Computed values

With HISS, we obtain for cubic SrF2 (space group Fm-3m) a theoretical band gap by HISS of 10.23 eV and a theoretical excess of the least direct gap over the band gap by HISS of 0.09 eV. With HISS, we obtain for AgAlAsCl7 (space group P63mc) a theoretical band gap by HISS of 4.66 eV and a theoretical excess of the least direct gap over the band gap by HISS of 0.00 eV. Calculations on Tl2PdBr6 (space group Fm-3m) with HISS yield a theoretical band gap by HISS of 1.54 eV and a theoretical excess of the least direct gap over the band gap by HISS of 0.00 eV. Calculations on IrTe6Br3 (space group R-3c) with HISS yield a theoretical band gap by HISS of 1.91 eV and a theoretical excess of the least direct gap over the band gap by HISS of 0.13 eV. Calculations on GeP2S (space group Pmn21) with HISS yield a theoretical band gap by HISS of 1.48 eV and a theoretical excess of the least direct gap over the band gap by HISS of 0.11 eV. With HISS, we obtain for MgIn2Po4 (space group I-4) a theoretical band gap by HISS of 1.12 eV and a theoretical excess of the least direct gap over the band gap by HISS of 0.00 eV. Calculations on CuBS2 (space group I-42d) with HISS yield a theoretical band gap by HISS of 3.24 eV and a theoretical excess of the least direct gap over the band gap by HISS of 0.00 eV. As measured, it has a band gap of 3.61 eV (powder, UV-Vis diffuse reflectance). Calculations on LaBe2H7 (space group Pa-3) with HISS yield a theoretical band gap by HISS of 4.92 eV and a theoretical excess of the least direct gap over the band gap by HISS of 0.21 eV.